formula	symmetry	theory	result	observed
CaY3Si8	P-4m2	r²SCAN	elastic constant (C11) 112 GPa; elastic constant (C12) 39.3 GPa; elastic constant (C13) 76.8 GPa; elastic constant (C33) 188 GPa; elastic constant (C44) 43.1 GPa; elastic constant (C66) 21.2 GPa	-
NiCu<sub>5</sub>Al<sub>6</sub>	Cmmm	r²SCAN	mean Bader basin volume (Ni) 19.1 Å³; mean Bader basin volume (Cu) 17.8 Å³; mean Bader basin volume (Al) 7.3 Å³	-
stage-2 lithiated graphite (LiC<sub>12</sub>)	-	r2SCAN+rVV10	width of hyperbolic range 0.00 eV; mean interband ε2 from 800 to 2500 nm 1.2	-
Ce<sub>5</sub>NiPb<sub>3</sub>	P6<sub>3</sub>/mcm	r²SCAN	nearest neighbours (Ce–Ni) 2.86 Å; nearest neighbours (Ce–Pb) 3.31 Å	-
C<sub>15</sub>H<sub>14</sub>O<sub>3</sub>	Pc	r2SCAN+rVV10	formation energy -0.14 eV/atom	-
Cu<sub>2</sub>V<sub>3</sub>Sb(PO<sub>4</sub>)<sub>6</sub>	P1	HSE06	sizes of the largest moments within atomic spheres (V) 1.51 μB; sizes of the largest moments within atomic spheres (Cu) 0.78 μB	-
VPtSe4	Cm	r2SCAN+rVV10	sizes of spin moments (with spin-orbit coupling, V) 1.22 μB; net spin moment (with spin-orbit coupling) 1.01 μB per formula unit	-
YMnCoC<sub>2</sub>	I-4m2	r²SCAN	electrons per atom (filled shells, Y 4d) 2.0; electrons per atom (filled shells, Mn 3d) 5.8; band centre from the Fermi level (filled shells, Mn 3d) -2.67 eV; electrons per atom (filled shells, Co 3d) 7.7; band centre from the Fermi level (filled shells, Co 3d) -2.66 eV; electrons per atom (filled shells, C 2p) 3.3	-
Th<sub>3</sub>Ni<sub>2</sub>B<sub>2</sub>C<sub>3</sub>	I4/mmm	r²SCAN	nearest neighbours (B–C) 1.54 Å; nearest neighbours (Ni–B) 2.13 Å; nearest neighbours (Th–C) 2.55 Å	-
Tl<sub>2</sub>SnCl<sub>6</sub> (thallium hexachlorostannate)	Fm-3m	r2SCAN+rVV10 shifted to the HSE06 gap	refractive index at long wavelengths 1.97; electronic permittivity 3.88; refractive index at 589 nm 2.02; Abbe number 28; onset of direct absorption at 1 per μm 4.37 eV; calculated onset above band gap 0.90 eV	refractive index = 1.886 (powder, at 589 nm, grain immersion in white light)
C<sub>14</sub>H<sub>17</sub>N<sub>3</sub>O<sub>2</sub>	P-1	r2SCAN+rVV10 shifted to the HSE06 gap	refractive index at long wavelengths 1.74; electronic permittivity 3.02; refractive index at 589 nm 1.80; birefringence at long wavelengths 0.408; birefringence at 589 nm 0.497; Abbe number 15	-
Ca8Ir2Pd	Cm	r²SCAN	plasma frequency 2.35 eV; rms Fermi velocity 3.12 ×10⁵ m/s; resistivity times mean free path 29.6 ×10⁻¹⁶ Ω m²; lowest plasma frequency 2.02 eV; highest plasma frequency 2.73 eV; resistivity times mean free path along best axis 23.0 ×10⁻¹⁶ Ω m²	-
Au<sub>2</sub>SbP<sub>2</sub>	C2/m	r²SCAN	field gradient Vzz (Sb) 13.7 ×10²¹ V/m²; field gradient's asymmetry (Sb) 0.99; quadrupole coupling size (Sb) 180 MHz; highest NQR line (Sb) 47.7 MHz; field gradient Vzz (P) -5.72 ×10²¹ V/m²; field gradient's asymmetry (P) 0.81	-
RbOCN	Ima2	r²SCAN	field gradient Vzz (Rb) 2.58 ×10²¹ V/m²; field gradient's asymmetry (Rb) 0.70; quadrupole coupling size (Rb) 8.34 MHz; highest NQR line (Rb) 4.50 MHz; field gradient Vzz (C) -3.00 ×10²¹ V/m²; field gradient's asymmetry (C) 0.03	-
TiNbZn2	P4/mmm	r²SCAN	permittivity at 633 nm (ε1) 3.7; permittivity at 633 nm (ε2) 18	-
La<sub>4</sub>PdGa	C2/c	r²SCAN	quadrupole coupling size (Ga) 16.3 MHz; highest NQR line (Ga) 8.71 MHz	-